DFT results

[non-SCC DFTB (tight binding)] BN in F-43m, -2% biaxial strain in the (001) plane: cell volume per atom = 6.1 Å³ per atom; vs expt.: unstrained BN (F-43m): volume = 5.91 Å³/atom (diffraction)
[r2SCAN] TiTaCN in P4/mmm, No. 123: (ρλ)_avg over directions = 7.091 10⁻¹⁶ Ω m², (ρλ)_ab = 7.163 10⁻¹⁶ Ω m², (ρλ)_c = 6.952 10⁻¹⁶ Ω m², ν (Hill average) = 0.232, longitudinal sound speed in the polycrystalline material = 7.606 km s⁻¹, aggregate shear-wave velocity VS = 4.492 km s⁻¹
[PBEsol] ordered Cd₀.₅Hg₀.₅Se in P3m1, No. 156: lowest Γ-point phonon frequency excluding acoustic modes (imaginary reported as negative) = 24.71 cm⁻¹
[WC] beta-brass (CuZn) in Pm-3m, No. 221: heat of formation = -0.11 eV/atom; vs expt.: formation enthalpy = -23.9 kJ/mol